Calculated properties

crystal  space group  experiment  functional  V/N [Å^3/atom]
CuIn3Sb2Te2  Cmm2  -  r2SCAN+rVV10  32.4
Ti$_6$Ni$_{16}$Si$_7$  No. 225  -  DFT-r2SCAN  11.8
A15 Mo$_3$Os  No. 223  volume 15.33 Å³/atom (diffraction)  r2SCAN+rVV10  15.2
SrCu$_2$GeSe$_4$  No. 40  -  DFT-r2SCAN  23.9